gamma-Mg2GeO4 / r2SCAN+rVV10 / a-axis lattice thermal conductivity at room temperature (r2SCAN, phonon BTE) 37.02 W/mK / component of the lattice thermal conductivity tensor along b at room temperature (DFT-r2SCAN, BTE) 37.02 W/mK / c-axis phonon thermal conductivity κ_ph at room temperature (Boltzmann transport equation, r²SCAN meta-GGA) 37.02 W/mK / phonon mean free path at 50% cumulative lattice thermal conductivity at room temperature (BTE, r2SCAN) 125.7 nm / r2SCAN-BTE orientationally averaged lattice thermal conductivity at room temperature in the isotopically pure limit 38.78 W/mK / four-phonon contribution to the total scattering rate of heat-carrying phonons at room temperature (BTE, r2SCAN) 2.4 %
CaGa10O16 (R3m) / r²SCAN / a-axis lattice thermal conductivity at room temperature (r2SCAN, phonon BTE) 3.91 W/mK / component of the lattice thermal conductivity tensor along b at room temperature (DFT-r2SCAN, BTE) 3.91 W/mK / c-axis phonon thermal conductivity κ_ph at room temperature (Boltzmann transport equation, r²SCAN meta-GGA) 5.32 W/mK / phonon mean free path at 50% cumulative lattice thermal conductivity at room temperature (BTE, r2SCAN) 28.3 nm / r2SCAN-BTE orientationally averaged lattice thermal conductivity at room temperature in the isotopically pure limit 4.39 W/mK / four-phonon contribution to the total scattering rate of heat-carrying phonons at room temperature (BTE, r2SCAN) 10.7 %
orthorhombic ScMgCsS3 (Cmcm, no. 63) / r²SCAN / a-axis lattice thermal conductivity at room temperature (r2SCAN, phonon BTE) 3.22 W/mK / component of the lattice thermal conductivity tensor along b at room temperature (DFT-r2SCAN, BTE) 0.92 W/mK / c-axis phonon thermal conductivity κ_ph at room temperature (Boltzmann transport equation, r²SCAN meta-GGA) 2.59 W/mK / phonon mean free path at 50% cumulative lattice thermal conductivity at room temperature (BTE, r2SCAN) 7.8 nm / r2SCAN-BTE orientationally averaged lattice thermal conductivity at room temperature in the isotopically pure limit 2.27 W/mK / four-phonon contribution to the total scattering rate of heat-carrying phonons at room temperature (BTE, r2SCAN) 14.5 %
Y3RuO6 (R-3) / r²SCAN (remark: without scattering by spins) / a-axis lattice thermal conductivity at room temperature (r2SCAN, phonon BTE) 8.34 W/mK / component of the lattice thermal conductivity tensor along b at room temperature (DFT-r2SCAN, BTE) 8.34 W/mK / c-axis phonon thermal conductivity κ_ph at room temperature (Boltzmann transport equation, r²SCAN meta-GGA) 6.23 W/mK / r2SCAN-BTE orientationally averaged lattice thermal conductivity at room temperature in the isotopically pure limit 7.66 W/mK / r2SCAN Boltzmann-transport lattice thermal conductivity κ_l along the best-conducting direction at room temperature 8.34 W/mK
zinc-blende CoO / r²SCAN (remark: without scattering by spins) / a-axis lattice thermal conductivity at room temperature (r2SCAN, phonon BTE) 45.74 W/mK / component of the lattice thermal conductivity tensor along b at room temperature (DFT-r2SCAN, BTE) 45.74 W/mK / c-axis phonon thermal conductivity κ_ph at room temperature (Boltzmann transport equation, r²SCAN meta-GGA) 45.74 W/mK / r2SCAN-BTE orientationally averaged lattice thermal conductivity at room temperature in the isotopically pure limit 45.77 W/mK / r2SCAN Boltzmann-transport lattice thermal conductivity κ_l along the best-conducting direction at room temperature 45.74 W/mK
EuMnSbF (P4/nmm) / r²SCAN (remark: without scattering by spins) / a-axis lattice thermal conductivity at room temperature (r2SCAN, phonon BTE) 4.14 W/mK / component of the lattice thermal conductivity tensor along b at room temperature (DFT-r2SCAN, BTE) 4.14 W/mK / c-axis phonon thermal conductivity κ_ph at room temperature (Boltzmann transport equation, r²SCAN meta-GGA) 2.96 W/mK / r2SCAN-BTE orientationally averaged lattice thermal conductivity at room temperature in the isotopically pure limit 3.76 W/mK / r2SCAN Boltzmann-transport lattice thermal conductivity κ_l along the best-conducting direction at room temperature 4.14 W/mK
4H-SnS2 (P63mc) / r2SCAN+rVV10 / a-axis lattice thermal conductivity at room temperature (r2SCAN, phonon BTE) 16.00 W/mK / component of the lattice thermal conductivity tensor along b at room temperature (DFT-r2SCAN, BTE) 16.00 W/mK / c-axis phonon thermal conductivity κ_ph at room temperature (Boltzmann transport equation, r²SCAN meta-GGA) 1.87 W/mK / phonon mean free path at 50% cumulative lattice thermal conductivity at room temperature (BTE, r2SCAN) 63.6 nm / r2SCAN-BTE orientationally averaged lattice thermal conductivity at room temperature in the isotopically pure limit 11.51 W/mK / four-phonon contribution to the total scattering rate of heat-carrying phonons at room temperature (BTE, r2SCAN) 4.3 %; vs observed: SnS2 (P-3m1): thermal conductivity = 3.45 W/(m K) (nanostructure, 16 nm, in the basal plane, 295 K, microfabricated thermoelectric measurement platform)
CuCd3InS5 (P1) / r²SCAN / a-axis lattice thermal conductivity at room temperature (r2SCAN, phonon BTE) 6.67 W/mK / component of the lattice thermal conductivity tensor along b at room temperature (DFT-r2SCAN, BTE) 5.84 W/mK / c-axis phonon thermal conductivity κ_ph at room temperature (Boltzmann transport equation, r²SCAN meta-GGA) 5.84 W/mK / phonon mean free path at 50% cumulative lattice thermal conductivity at room temperature (BTE, r2SCAN) 183.3 nm / r2SCAN-BTE orientationally averaged lattice thermal conductivity at room temperature in the isotopically pure limit 6.22 W/mK / four-phonon contribution to the total scattering rate of heat-carrying phonons at room temperature (BTE, r2SCAN) 21.6 %
wurtzite-derived CdGeN2 / r²SCAN / a-axis lattice thermal conductivity at room temperature (r2SCAN, phonon BTE) 23.39 W/mK / component of the lattice thermal conductivity tensor along b at room temperature (DFT-r2SCAN, BTE) 27.46 W/mK / c-axis phonon thermal conductivity κ_ph at room temperature (Boltzmann transport equation, r²SCAN meta-GGA) 27.34 W/mK / phonon mean free path at 50% cumulative lattice thermal conductivity at room temperature (BTE, r2SCAN) 488.6 nm / r2SCAN-BTE orientationally averaged lattice thermal conductivity at room temperature in the isotopically pure limit 26.94 W/mK / four-phonon contribution to the total scattering rate of heat-carrying phonons at room temperature (BTE, r2SCAN) 4.1 %
tetragonal ZnMg3Te4 (I-42m, no. 121) / r²SCAN / a-axis lattice thermal conductivity at room temperature (r2SCAN, phonon BTE) 12.45 W/mK / component of the lattice thermal conductivity tensor along b at room temperature (DFT-r2SCAN, BTE) 12.45 W/mK / c-axis phonon thermal conductivity κ_ph at room temperature (Boltzmann transport equation, r²SCAN meta-GGA) 11.84 W/mK / phonon mean free path at 50% cumulative lattice thermal conductivity at room temperature (BTE, r2SCAN) 269.5 nm / r2SCAN-BTE orientationally averaged lattice thermal conductivity at room temperature in the isotopically pure limit 12.68 W/mK / four-phonon contribution to the total scattering rate of heat-carrying phonons at room temperature (BTE, r2SCAN) 17.1 %
Mg2ZnBN3 (P63/mmc) / r²SCAN / a-axis lattice thermal conductivity at room temperature (r2SCAN, phonon BTE) 38.42 W/mK / component of the lattice thermal conductivity tensor along b at room temperature (DFT-r2SCAN, BTE) 38.42 W/mK / c-axis phonon thermal conductivity κ_ph at room temperature (Boltzmann transport equation, r²SCAN meta-GGA) 16.59 W/mK / phonon mean free path at 50% cumulative lattice thermal conductivity at room temperature (BTE, r2SCAN) 45.7 nm / r2SCAN-BTE orientationally averaged lattice thermal conductivity at room temperature in the isotopically pure limit 33.91 W/mK / four-phonon contribution to the total scattering rate of heat-carrying phonons at room temperature (BTE, r2SCAN) 9.0 %
BeSiAsP (Cc) / r²SCAN / a-axis lattice thermal conductivity at room temperature (r2SCAN, phonon BTE) 74.58 W/mK / component of the lattice thermal conductivity tensor along b at room temperature (DFT-r2SCAN, BTE) 74.69 W/mK / c-axis phonon thermal conductivity κ_ph at room temperature (Boltzmann transport equation, r²SCAN meta-GGA) 79.97 W/mK / phonon mean free path at 50% cumulative lattice thermal conductivity at room temperature (BTE, r2SCAN) 559.5 nm / r2SCAN-BTE orientationally averaged lattice thermal conductivity at room temperature in the isotopically pure limit 76.70 W/mK / four-phonon contribution to the total scattering rate of heat-carrying phonons at room temperature (BTE, r2SCAN) 5.0 %
orthorhombic Zn2MgO3 (Cmc21, no. 36) / r²SCAN / a-axis lattice thermal conductivity at room temperature (r2SCAN, phonon BTE) 23.73 W/mK / component of the lattice thermal conductivity tensor along b at room temperature (DFT-r2SCAN, BTE) 24.68 W/mK / c-axis phonon thermal conductivity κ_ph at room temperature (Boltzmann transport equation, r²SCAN meta-GGA) 29.59 W/mK / phonon mean free path at 50% cumulative lattice thermal conductivity at room temperature (BTE, r2SCAN) 127.7 nm / r2SCAN-BTE orientationally averaged lattice thermal conductivity at room temperature in the isotopically pure limit 27.64 W/mK / four-phonon contribution to the total scattering rate of heat-carrying phonons at room temperature (BTE, r2SCAN) 7.1 %
tetragonal Sn2ZnHgAs4 (I-4, no. 82) / r2SCAN+rVV10 (remark: without scattering by electrons) / a-axis lattice thermal conductivity at room temperature (r2SCAN, phonon BTE) 4.01 W/mK / component of the lattice thermal conductivity tensor along b at room temperature (DFT-r2SCAN, BTE) 4.01 W/mK / c-axis phonon thermal conductivity κ_ph at room temperature (Boltzmann transport equation, r²SCAN meta-GGA) 3.65 W/mK / r2SCAN-BTE orientationally averaged lattice thermal conductivity at room temperature in the isotopically pure limit 3.94 W/mK / r2SCAN Boltzmann-transport lattice thermal conductivity κ_l along the best-conducting direction at room temperature 4.01 W/mK
monoclinic Ta2PbO6 (C2/c, no. 15) / r²SCAN / a-axis lattice thermal conductivity at room temperature (r2SCAN, phonon BTE) 3.01 W/mK / component of the lattice thermal conductivity tensor along b at room temperature (DFT-r2SCAN, BTE) 4.37 W/mK / c-axis phonon thermal conductivity κ_ph at room temperature (Boltzmann transport equation, r²SCAN meta-GGA) 5.02 W/mK / phonon mean free path at 50% cumulative lattice thermal conductivity at room temperature (BTE, r2SCAN) 34.2 nm / r2SCAN-BTE orientationally averaged lattice thermal conductivity at room temperature in the isotopically pure limit 4.15 W/mK / four-phonon contribution to the total scattering rate of heat-carrying phonons at room temperature (BTE, r2SCAN) 6.8 %
tetragonal SnMg2GeP4 (I-4, no. 82) / r²SCAN / a-axis lattice thermal conductivity at room temperature (r2SCAN, phonon BTE) 17.74 W/mK / component of the lattice thermal conductivity tensor along b at room temperature (DFT-r2SCAN, BTE) 17.74 W/mK / c-axis phonon thermal conductivity κ_ph at room temperature (Boltzmann transport equation, r²SCAN meta-GGA) 19.37 W/mK / phonon mean free path at 50% cumulative lattice thermal conductivity at room temperature (BTE, r2SCAN) 214.0 nm / r2SCAN-BTE orientationally averaged lattice thermal conductivity at room temperature in the isotopically pure limit 19.32 W/mK / four-phonon contribution to the total scattering rate of heat-carrying phonons at room temperature (BTE, r2SCAN) 6.3 %
tetragonal Al2SiTe (I-42d, no. 122) / r²SCAN / a-axis lattice thermal conductivity at room temperature (r2SCAN, phonon BTE) 16.28 W/mK / component of the lattice thermal conductivity tensor along b at room temperature (DFT-r2SCAN, BTE) 16.28 W/mK / c-axis phonon thermal conductivity κ_ph at room temperature (Boltzmann transport equation, r²SCAN meta-GGA) 14.77 W/mK / phonon mean free path at 50% cumulative lattice thermal conductivity at room temperature (BTE, r2SCAN) 188.4 nm / r2SCAN-BTE orientationally averaged lattice thermal conductivity at room temperature in the isotopically pure limit 16.59 W/mK / four-phonon contribution to the total scattering rate of heat-carrying phonons at room temperature (BTE, r2SCAN) 8.0 %
hexagonal Li8GeO6 (P63cm, no. 185) / r²SCAN / a-axis lattice thermal conductivity at room temperature (r2SCAN, phonon BTE) 7.64 W/mK / component of the lattice thermal conductivity tensor along b at room temperature (DFT-r2SCAN, BTE) 7.64 W/mK / c-axis phonon thermal conductivity κ_ph at room temperature (Boltzmann transport equation, r²SCAN meta-GGA) 7.24 W/mK / phonon mean free path at 50% cumulative lattice thermal conductivity at room temperature (BTE, r2SCAN) 36.6 nm / r2SCAN-BTE orientationally averaged lattice thermal conductivity at room temperature in the isotopically pure limit 7.69 W/mK / four-phonon contribution to the total scattering rate of heat-carrying phonons at room temperature (BTE, r2SCAN) 4.3 %
stannite-type InZn2CuS4 / r²SCAN / a-axis lattice thermal conductivity at room temperature (r2SCAN, phonon BTE) 13.70 W/mK / component of the lattice thermal conductivity tensor along b at room temperature (DFT-r2SCAN, BTE) 13.70 W/mK / c-axis phonon thermal conductivity κ_ph at room temperature (Boltzmann transport equation, r²SCAN meta-GGA) 13.58 W/mK / phonon mean free path at 50% cumulative lattice thermal conductivity at room temperature (BTE, r2SCAN) 239.9 nm / r2SCAN-BTE orientationally averaged lattice thermal conductivity at room temperature in the isotopically pure limit 13.85 W/mK / four-phonon contribution to the total scattering rate of heat-carrying phonons at room temperature (BTE, r2SCAN) 17.0 %
LiGaS2 (Pna21) / r2SCAN+rVV10 / a-axis lattice thermal conductivity at room temperature (r2SCAN, phonon BTE) 11.39 W/mK / component of the lattice thermal conductivity tensor along b at room temperature (DFT-r2SCAN, BTE) 10.55 W/mK / c-axis phonon thermal conductivity κ_ph at room temperature (Boltzmann transport equation, r²SCAN meta-GGA) 13.11 W/mK / phonon mean free path at 50% cumulative lattice thermal conductivity at room temperature (BTE, r2SCAN) 94.7 nm / r2SCAN-BTE orientationally averaged lattice thermal conductivity at room temperature in the isotopically pure limit 11.95 W/mK / four-phonon contribution to the total scattering rate of heat-carrying phonons at room temperature (BTE, r2SCAN) 11.1 %; vs observed: thermal conductivity = 10.06 W/(m K) (along c, 296.6 K, laser flash)
triclinic NbSe2Br2 (P-1, no. 2) / r2SCAN+rVV10 / a-axis lattice thermal conductivity at room temperature (r2SCAN, phonon BTE) 3.86 W/mK / component of the lattice thermal conductivity tensor along b at room temperature (DFT-r2SCAN, BTE) 5.72 W/mK / c-axis phonon thermal conductivity κ_ph at room temperature (Boltzmann transport equation, r²SCAN meta-GGA) 1.58 W/mK / phonon mean free path at 50% cumulative lattice thermal conductivity at room temperature (BTE, r2SCAN) 49.8 nm / r2SCAN-BTE orientationally averaged lattice thermal conductivity at room temperature in the isotopically pure limit 3.65 W/mK / four-phonon contribution to the total scattering rate of heat-carrying phonons at room temperature (BTE, r2SCAN) 5.1 %
tetragonal Zn2GeSiP4 (I-4, no. 82) / r²SCAN / a-axis lattice thermal conductivity at room temperature (r2SCAN, phonon BTE) 31.45 W/mK / component of the lattice thermal conductivity tensor along b at room temperature (DFT-r2SCAN, BTE) 31.45 W/mK / c-axis phonon thermal conductivity κ_ph at room temperature (Boltzmann transport equation, r²SCAN meta-GGA) 29.53 W/mK / phonon mean free path at 50% cumulative lattice thermal conductivity at room temperature (BTE, r2SCAN) 655.7 nm / r2SCAN-BTE orientationally averaged lattice thermal conductivity at room temperature in the isotopically pure limit 32.05 W/mK / four-phonon contribution to the total scattering rate of heat-carrying phonons at room temperature (BTE, r2SCAN) 5.7 %
BiGaTeO6 (P312) / r²SCAN / a-axis lattice thermal conductivity at room temperature (r2SCAN, phonon BTE) 5.96 W/mK / component of the lattice thermal conductivity tensor along b at room temperature (DFT-r2SCAN, BTE) 5.96 W/mK / c-axis phonon thermal conductivity κ_ph at room temperature (Boltzmann transport equation, r²SCAN meta-GGA) 4.71 W/mK / phonon mean free path at 50% cumulative lattice thermal conductivity at room temperature (BTE, r2SCAN) 23.0 nm / r2SCAN-BTE orientationally averaged lattice thermal conductivity at room temperature in the isotopically pure limit 5.57 W/mK / four-phonon contribution to the total scattering rate of heat-carrying phonons at room temperature (BTE, r2SCAN) 8.3 %
rhombohedral LiGe3SbTe5 (R3m, no. 160) / r2SCAN+rVV10 / a-axis lattice thermal conductivity at room temperature (r2SCAN, phonon BTE) 1.25 W/mK / component of the lattice thermal conductivity tensor along b at room temperature (DFT-r2SCAN, BTE) 1.25 W/mK / c-axis phonon thermal conductivity κ_ph at room temperature (Boltzmann transport equation, r²SCAN meta-GGA) 0.48 W/mK / phonon mean free path at 50% cumulative lattice thermal conductivity at room temperature (BTE, r2SCAN) 6.7 nm / r2SCAN-BTE orientationally averaged lattice thermal conductivity at room temperature in the isotopically pure limit 1.00 W/mK / four-phonon contribution to the total scattering rate of heat-carrying phonons at room temperature (BTE, r2SCAN) 15.0 %
orthorhombic Cu2SiS3 (Cmc21, no. 36) / r²SCAN / a-axis lattice thermal conductivity at room temperature (r2SCAN, phonon BTE) 5.81 W/mK / component of the lattice thermal conductivity tensor along b at room temperature (DFT-r2SCAN, BTE) 5.76 W/mK / c-axis phonon thermal conductivity κ_ph at room temperature (Boltzmann transport equation, r²SCAN meta-GGA) 6.46 W/mK / phonon mean free path at 50% cumulative lattice thermal conductivity at room temperature (BTE, r2SCAN) 213.8 nm / r2SCAN-BTE orientationally averaged lattice thermal conductivity at room temperature in the isotopically pure limit 6.04 W/mK / four-phonon contribution to the total scattering rate of heat-carrying phonons at room temperature (BTE, r2SCAN) 14.2 %; vs observed: thermal conductivity = 2.3 W/(m K) (high-temperature form, 300 K)
tetragonal In2Ba3O6 (I4/mmm, no. 139) / r²SCAN / a-axis lattice thermal conductivity at room temperature (r2SCAN, phonon BTE) 2.61 W/mK / component of the lattice thermal conductivity tensor along b at room temperature (DFT-r2SCAN, BTE) 2.61 W/mK / c-axis phonon thermal conductivity κ_ph at room temperature (Boltzmann transport equation, r²SCAN meta-GGA) 1.89 W/mK / phonon mean free path at 50% cumulative lattice thermal conductivity at room temperature (BTE, r2SCAN) 10.2 nm / r2SCAN-BTE orientationally averaged lattice thermal conductivity at room temperature in the isotopically pure limit 2.37 W/mK / four-phonon contribution to the total scattering rate of heat-carrying phonons at room temperature (BTE, r2SCAN) 19.0 %
monoclinic Rb2GeS3 (C2/m, no. 12) / r2SCAN+rVV10 / a-axis lattice thermal conductivity at room temperature (r2SCAN, phonon BTE) 0.58 W/mK / component of the lattice thermal conductivity tensor along b at room temperature (DFT-r2SCAN, BTE) 0.87 W/mK / c-axis phonon thermal conductivity κ_ph at room temperature (Boltzmann transport equation, r²SCAN meta-GGA) 0.54 W/mK / phonon mean free path at 50% cumulative lattice thermal conductivity at room temperature (BTE, r2SCAN) 6.9 nm / r2SCAN-BTE orientationally averaged lattice thermal conductivity at room temperature in the isotopically pure limit 0.70 W/mK / four-phonon contribution to the total scattering rate of heat-carrying phonons at room temperature (BTE, r2SCAN) 25.0 %
trigonal InBaGeH (P3m1, no. 156) / r²SCAN / a-axis lattice thermal conductivity at room temperature (r2SCAN, phonon BTE) 5.06 W/mK / component of the lattice thermal conductivity tensor along b at room temperature (DFT-r2SCAN, BTE) 5.06 W/mK / c-axis phonon thermal conductivity κ_ph at room temperature (Boltzmann transport equation, r²SCAN meta-GGA) 3.85 W/mK / phonon mean free path at 50% cumulative lattice thermal conductivity at room temperature (BTE, r2SCAN) 29.0 nm / r2SCAN-BTE orientationally averaged lattice thermal conductivity at room temperature in the isotopically pure limit 4.73 W/mK / four-phonon contribution to the total scattering rate of heat-carrying phonons at room temperature (BTE, r2SCAN) 8.4 %
monoclinic AlCs3O3 (P21/c, no. 14) / r2SCAN+rVV10 / a-axis lattice thermal conductivity at room temperature (r2SCAN, phonon BTE) 0.65 W/mK / component of the lattice thermal conductivity tensor along b at room temperature (DFT-r2SCAN, BTE) 0.51 W/mK / c-axis phonon thermal conductivity κ_ph at room temperature (Boltzmann transport equation, r²SCAN meta-GGA) 0.66 W/mK / phonon mean free path at 50% cumulative lattice thermal conductivity at room temperature (BTE, r2SCAN) 5.4 nm / r2SCAN-BTE orientationally averaged lattice thermal conductivity at room temperature in the isotopically pure limit 0.59 W/mK / four-phonon contribution to the total scattering rate of heat-carrying phonons at room temperature (BTE, r2SCAN) 17.4 %
triclinic Sn4Al2O11 (P-1, no. 2) / r2SCAN+rVV10 / a-axis lattice thermal conductivity at room temperature (r2SCAN, phonon BTE) 16.22 W/mK / component of the lattice thermal conductivity tensor along b at room temperature (DFT-r2SCAN, BTE) 14.74 W/mK / c-axis phonon thermal conductivity κ_ph at room temperature (Boltzmann transport equation, r²SCAN meta-GGA) 11.78 W/mK / phonon mean free path at 50% cumulative lattice thermal conductivity at room temperature (BTE, r2SCAN) 61.3 nm / r2SCAN-BTE orientationally averaged lattice thermal conductivity at room temperature in the isotopically pure limit 14.45 W/mK / four-phonon contribution to the total scattering rate of heat-carrying phonons at room temperature (BTE, r2SCAN) 4.0 %
orthorhombic Al4CO4 (Cmc21, no. 36) / r²SCAN / a-axis lattice thermal conductivity at room temperature (r2SCAN, phonon BTE) 59.76 W/mK / component of the lattice thermal conductivity tensor along b at room temperature (DFT-r2SCAN, BTE) 37.05 W/mK / c-axis phonon thermal conductivity κ_ph at room temperature (Boltzmann transport equation, r²SCAN meta-GGA) 46.25 W/mK / phonon mean free path at 50% cumulative lattice thermal conductivity at room temperature (BTE, r2SCAN) 199.1 nm / r2SCAN-BTE orientationally averaged lattice thermal conductivity at room temperature in the isotopically pure limit 47.77 W/mK / four-phonon contribution to the total scattering rate of heat-carrying phonons at room temperature (BTE, r2SCAN) 3.3 %
orthorhombic AlHg2CuTe4 (Pmn21, no. 31) / r2SCAN+rVV10 / a-axis lattice thermal conductivity at room temperature (r2SCAN, phonon BTE) 1.38 W/mK / component of the lattice thermal conductivity tensor along b at room temperature (DFT-r2SCAN, BTE) 0.83 W/mK / c-axis phonon thermal conductivity κ_ph at room temperature (Boltzmann transport equation, r²SCAN meta-GGA) 1.02 W/mK / phonon mean free path at 50% cumulative lattice thermal conductivity at room temperature (BTE, r2SCAN) 59.4 nm / r2SCAN-BTE orientationally averaged lattice thermal conductivity at room temperature in the isotopically pure limit 1.08 W/mK / four-phonon contribution to the total scattering rate of heat-carrying phonons at room temperature (BTE, r2SCAN) 25.5 %